Computed values

Q: What does r2SCAN give for Li$_2$CdV$_2$O$_7$ in I4/mmm?
A: The largest on-site spin moment is 0.000 Bohr magnetons.

Task: estimate the HSE06 result for V$_2$STe$_2$ in P-6m2 (spins alternating (11-20) planes).
Answer: largest on-site spin moment 1.894 Bohr magnetons

Experiment gives unstrained Na2CoGeO4 (phase not stated) an ordered moment of 3 μB (for Co, 1.2 K).
Q: What does PBEsol give for Na$_2$CoGeO$_4$ in Pmn2$_1$ (+1% biaxial strain in the (100) plane)?
A: The largest on-site spin moment is 2.492 Bohr magnetons, the energy difference ΔE with respect to the unstrained lattice is 1.016 meV per atom and the average in-plane stress (tensile positive) is 1.439 GPa.

When unstrained CrSBr (orthorhombic FeOCl-type, Pmmn) is measured, the ordered moment is 3.09 μB (for Cr, 1.8 K, neutron powder diffraction).
Task: estimate the LDA (VWN) result for chromium sulfide bromide in Pmmn (+0.8% uniaxial strain along [001]).
Answer: largest on-site spin moment 2.777 Bohr magnetons